Calculated properties

Cd$_{2}$AsN$_{3}$ (space group #36) | LDA (remark: doubtful) | harmonic mean of the directional hole effective masses: 1.014 m₀
ordered In$_{0.75}$Ga$_{0.25}$Se (space group #160), under biaxial strain of +1% in the (0001) plane | PET-MAD-S 1.6+D3(BJ) (machine-learned potential) | average volume per atom: 28.4 Å³/atom
Hf$_{2}$Au$_{4}$Cd$_{3}$ (space group #164) | PBEsol | formation energy per atom: -0.33 eV atom⁻¹
Cr$_{2}$Co$_{5}$Ni (space group #139) | r2SCAN | DOS within ~0.2 eV of E$_{F}$: 1.248 states/eV per atom | spin polarization P close to the Fermi level: 18.46 % | maximum local spin moment: 2.429 μ_B
Ag2ScAlS2Te2 (space group C2, #5) | r2SCAN | average electron effective mass: 0.44 m₀
ZnSiO$_{3}$ (space group #155) | SevenNet-l3i5 (machine-learned potential) (remark: without LO-TO splitting) | highest optical phonon frequency at Γ: 772 cm^-1
Sr$_{3}$Bi$_{2}$O$_{4}$Te$_{2}$ (space group #166) | rVV10 | lattice parameter a: 3.879 Å | lattice parameter c: 56.80 Å | theoretical density: 6.732 g/cm^3 | nearest-neighbor distance averaged over all atoms: 2.721 Å
ordered MgS$_{0.8}$Te$_{0.2}$ (space group #82) | PBEsol | formation energy per atom: -1.28 eV atom⁻¹
L10 MnPd | rSCAN | DOS within ~0.4 eV of E$_{F}$: 0.332 states/eV per atom | maximum local spin moment: 4.127 μ_B; vs experiment: MnPd (CuAuI type, P4/mmm): ordered moment = 4.4 μB (for Mn, 298 K, neutron diffraction)
ordered Sn$_{1.25}$Si$_{0.75}$Pb (space group #156) | r2SCAN | lattice parameter a: 4.509 Å | lattice parameter c: 22.54 Å | theoretical density: 6.305 g/cm^3 | nearest-neighbor distance averaged over all atoms: 2.718 Å | d$_{min}$(Pb–first shell): 2.714 Å | maximum first-shell bond length around lead: 3.005 Å
Mo$_{3}$PtB$_{4}$ (space group #47), uniaxially strained by +0.5% along [100] | r2SCAN | reflectance at 589 nm: 60.19 % | 589 nm refractive index: 3.163 | extinction coefficient at 589 nm: 3.802 | 193 nm refractive index: 2.132 | extinction coefficient at 193 nm: 2.301
Y$_{6}$IrO$_{12}$ (space group #148), uniaxial [0001] strain of +4.5%, laterally clamped | r2SCAN (remark: doubtful) | harmonic mean of the directional hole effective masses: 3.527 m₀
YCu (space group #63), fixed YAu cell | PBEsol | transverse elastic wave velocity in the polycrystal: 1.579 km/s | Debye temperature Θ$_{D}$ from the average sound velocity: 185.8 K; vs experiment: unstrained YCu (Pnma): Debye temperature = 260 K (calorimetric, calorimetry 2-80 K)
LaZnGa (space group #46) | LDA (remark: doubtful: it includes the strain energy of another functional's geometry) | relative total energy (Imm2 phase taken as zero): 7.02 meV atom⁻¹
Ba$_{3}$LaCu$_{4}$ (space group #123) | PET-OMat-S (machine-learned potential) | average volume per atom: 29.2 Å³/atom
CoNiZnO$_{4}$ (space group #74) | PBEsol | calculated band gap: 0.00 eV
YSc$_{2}$InN (space group #123) | SevenNet-0 (machine-learned potential) | average volume per atom: 19.7 Å³/atom
Ag2ZnGeS2Se2 (space group Fmm2, #42) | HSE06 | average volume per atom: 23.4 Å³/atom
PbGe2Si3N8 (space group Pm) | r2SCAN | average volume per atom: 12.1 Å³/atom
V$_{2}$O$_{5}$ (space group #2) | M06 | calculated band gap: 4.45 eV; vs experiment: V2O5 (Pmmn): band gap = 2.23 eV
CrCl$_{3}$ (space group #221), fixed MoCl$_{3}$ cell | r2SCAN | magnetic moment: 0.76 μ_B/atom; vs experiment: unstrained CrCl3 (rhombohedral low-temperature phase, R-3): saturation moment per atom = 0.75 μB (in a saturating field, 2 K, magnetization)
Mg$_{4}$IrNiIn$_{2}$ (space group #187) | LDA | formation energy per atom: -0.26 eV atom⁻¹
CuAgAl$_{2}$Te$_{4}$ (space group #40) | PBEsol | formation energy per atom: -0.23 eV atom⁻¹
Pt$_{2}$Zn (space group #227) | r2SCAN+SOC | DOS within ~0.2 eV of E$_{F}$: 0.785 states/eV per atom